At the r²SCAN+D4 level, Ho2Te5 (space group Cmcm) (remark: 4f moments left out) shows a net magnetic moment of 0.00 μB per atom.

At the r²SCAN+rVV10 level, Ir$_2$SbO$_6$ (space group C2/m, No. 12) shows a net magnetic moment of 0.00 μB per atom.

At the DFT (r2SCAN) level, Ni$_8$P$_3$ (space group R$\bar{3}$c, No. 167) shows a net magnetic moment of 0.00 μB per atom.

According to HSE06+D3, Ga$_4$Sr$_3$O$_9$ (space group P$\bar{1}$, No. 2) has a net magnetic moment of 0.00 μB per atom.

At the DFT (r2SCAN) level, RhZr$_6$Te$_2$ (space group P$\bar{6}$2m, No. 189) shows a net magnetic moment of 0.00 μB per atom.

At the DFT (r2SCAN) level, AlFe$_5$Si$_4$ (space group P4/mmm, No. 123) shows a net magnetic moment of 0.00 μB per atom.

At the DFT (r2SCAN) level, ThSrP$_2$ (space group P6$_3$/mmc, No. 194) shows a net magnetic moment of 0.00 μB per atom.

At the r²SCANh level, CsGaP (space group Immm) shows a net magnetic moment of 0.00 μB per atom.

At the hybrid DFT (HSE06) level, Bi$_2$Sr$_2$O$_5$ (space group P2$_1$/m, No. 11) shows a net magnetic moment of 0.00 μB per atom.

At the DFT (r2SCAN) level, Y10Pb4C3 (space group I4/mmm) shows a net magnetic moment of 0.00 μB per atom.

According to r²SCAN+rVV10, Ga$_5$Hg$_4$CsSe$_{12}$ (space group P1, No. 1) has a net magnetic moment of 0.00 μB per atom.

According to DFT (r2SCAN), Ga$_3$Tb (space group P6$_3$/mmc, No. 194) (remark: 4f moments left out) has a net magnetic moment of 0.00 μB per atom.

According to r²SCAN+rVV10, CoSc$_2$Th (space group Cmcm, No. 63) has a net magnetic moment of 0.00 μB per atom.

When AgVP2Se6 (C2) is measured, the saturation moment per atom is 0.15 μB (isothermal magnetization). At the r²SCAN+U+rVV10 level, AgVP2Se6 (space group P1) shows a net magnetic moment of 0.20 μB per atom.

At the DFT (r2SCAN) level, Y$_2$Ge (space group P$\bar{6}$2m, No. 189) shows a net magnetic moment of 0.66 μB per atom.

According to DFT (r2SCAN), ordered HfGe$_{0.5}$Si$_{1.5}$ (space group C222$_1$, No. 20) has a net magnetic moment of 0.00 μB per atom.

According to hybrid DFT (HSE06), ZnTa2O6 (space group Imm2) has a net magnetic moment of 0.00 μB per atom.

At the DFT (r2SCAN) level, Bi$_6$Sr$_4$O$_{19}$ (space group I23, No. 197) shows a net magnetic moment of 0.00 μB per atom.

According to hybrid DFT (HSE06), Si$_5$O$_{25}$P$_6$ (space group R$\bar{3}$, No. 148) has a net magnetic moment of 0.00 μB per atom.

At the r²SCAN+rVV10 level, Rb2SnAs2 (space group Ibam) shows a net magnetic moment of 0.00 μB per atom.

According to DFT (r2SCAN), polar orthorhombic ZrO$_2$ has a net magnetic moment of 0.00 μB per atom.

At the DFT (PBEsol) level, AlInZr (space group I4$_1$/amd, No. 141) shows a net magnetic moment of 0.00 μB per atom.

At the r²SCAN+rVV10 level, In$_2$Ag$_2$Se$_3$S (space group C2, No. 5) shows a net magnetic moment of 0.00 μB per atom.

At the r²SCAN+rVV10 level, Lu2Si2O7 (space group C2/m) shows a net magnetic moment of 0.00 μB per atom.